Calculated properties

SevenNet-0 (machine-learned potential) run on Mo5RuAl2 (P-4m2) finished: min. optical phonon freq. at Γ (imag. as negative) = 114.4 1/cm
r2SCAN run on Mo4FeS8 (F-43m) finished: density of states within about 0.4 eV of the Fermi energy = 0.481 states/eV per atom, spin polarization P close to the Fermi level = 10.49 %, largest atomic spin magnetic moment = 3.547 μ_B
LDA run on L12 FeNi3 (Pm-3m) finished: magnetic moment per atom = 1.15 μB/atom; vs experiment: saturation moment per atom = 1.2 μB (Cu3Au type, ordered, approximate)
rev-vdW-DF2 run on ilmenite-type MgSnO3 finished: theoretical band gap E_g = 2.67 eV; vs experiment: MgSnO3 (phase not stated): optical gap = 3.38 eV (film, direct allowed, spray-deposited from 1:1 Mg:Sn solution, annealed at 500 C, Tauc plot)
r²SCAN+SOC run on B4N3P (C2/m) (remark: doubtful: it includes the strain energy of another functional's geometry) finished: formation enthalpy = -0.67 eV atom⁻¹
PBE run on In4NPAs2 (Cm), under biaxial strain of +1% in the (001) plane finished: strain energy E_s = 1.429 meV per atom, average of the two in-plane principal stresses (tension taken as positive) = 0.916 GPa
PBEsol run on KC (Immm) finished: theoretical band gap E_g = 3.21 eV
GW (G0W0@PBE) run on PbMgFeH6 (F-43m) finished: theoretical band gap E_g = 1.26 eV
r2SCAN run on HgSc2S4 (P-42m) finished: directionally averaged hole effective mass (harmonic mean) = 1.528 m₀
PBEsol run on WTiS3Se, sheet finished: formation enthalpy = -0.93 eV atom⁻¹
SevenNet-0 (machine-learned potential) run on Y3ScCu4 (Im-3m), +1% biaxial strain in the (111) plane, other dimensions held finished: strain energy E_s = 2.004 meV per atom, average of the two in-plane principal stresses (tension taken as positive) = 1.570 GPa
HSE06@PBE run on cotunnite-type SrH2 (Pnma) finished: theoretical band gap E_g = 4.20 eV
r2SCAN run on In4Ga2P3As3 (Cm), -2% uniaxial strain along [001] finished: lattice constant a = 13.77 Å, lattice constant b = 4.160 Å, unit-cell parameter c = 11.51 Å, calculated density = 5.086 g/cm³, mean nearest-neighbour (NN) spacing = 2.456 Å, minimum first-shell coordination distance d_min of P = 2.359 Å
r2SCAN run on beta-Si3N4 (P63/m) finished: directionally averaged hole effective mass (harmonic mean) = 1.013 m₀
MACE-MPA-0 (machine-learned potential) run on Zn4GeSiO8 (I-4) (remark: without LO-TO splitting) finished: highest optical phonon frequency at Γ = 836 1/cm
LDA run on Zn4InGaO7 (P63/mmc) (remark: doubtful: it includes the strain energy of another functional's geometry) finished: formation enthalpy = -1.75 eV atom⁻¹
PET-OMAD-S (machine-learned potential) run on ScBN2 (Pna21) finished: incompressibility = 200 GPa
r2SCAN run on NiAuSn8 (C222) finished: average volume per atom = 24.0 A^3/atom
HSE06 run on BaSrTi2O6 (Amm2), +3% uniaxial strain along [010] finished: theoretical minimum direct band gap = 3.483 eV; vs experiment: BaSrTi2O6 (alloy, Pm-3m): smallest direct gap = 3.96 eV (film, optical transmittance)
optB88-vdW run on Ba2TiSnO6 (Fm-3m), at 6 GPa finished: average volume per atom = 13.4 A^3/atom
r2SCAN run on HfGeSi4N8 (R3m), under biaxial strain of -3% in the (10-10) plane finished: directionally averaged hole effective mass (harmonic mean) = 0.728 m₀
PET-MAD-S 1.6 (machine-learned potential) run on InGaNAs (P3m1), +3% uniaxial strain along [0001], other dimensions held finished: strain energy E_s = 9.099 meV per atom, uniaxial stress (tension positive) = 5.021 GPa
r²SCAN+D3(BJ) run on W4S3Se4Te (Cm), ε_[010] = -0.8%, uniaxial (remark: doubtful) finished: average electron effective mass = 0.52 m₀
mBJ run on Ba2ZrSnO6 (P4/mmm), constrained to the Pb2ZrSnO6 lattice finished: average electron effective mass = 0.36 m₀
PBE run on K3CuCr2O8 (P-3m1), on the lattice of K3NaCr2O8 (remark: doubtful) finished: average electron effective mass = 2.95 m₀
HSE03 run on In3AlN4 (Pc) finished: theoretical band gap E_g = 1.29 eV
PBE+D3(BJ) run on Al4TeSe2S (P3m1), ε_[1-100] = +0.8%, uniaxial finished: lattice constant a = 3.791 Å, unit-cell parameter c = 16.32 Å, calculated density = 3.496 g/cm³, mean nearest-neighbour (NN) spacing = 2.472 Å, minimum first-shell coordination distance d_min of Te = 2.606 Å, maximum first-shell Te–neighbour separation r_max = 2.609 Å
PBE run on Mg4GeSiO8 (C2/m) (remark: without LO-TO splitting) finished: highest optical phonon frequency at Γ = 704 1/cm
PBEsol+D3 run on Ga3AlAs4 (I-42m) (remark: without LO-TO splitting) finished: highest optical phonon frequency at Γ = 366 1/cm
GLLB-SC run on wurtzite BeTe (P63mc), under biaxial strain of -3.6% in the (0001) plane finished: theoretical minimum direct band gap = 3.951 eV; vs experiment: unstrained BeTe (F-43m): smallest direct gap = 4.1 eV (298 K)
PW91 run on Ti2O3 (R-3c) (remark: without LO-TO splitting) finished: highest optical phonon frequency at Γ = 534 1/cm; vs experiment: highest zone-centre phonon = 564 cm⁻¹ (298 K, Eg mode, Raman)
SCAN run on RuPtNi2Al8 (C2) finished: density of states within about 0.4 eV of the Fermi energy = 0.411 states/eV per atom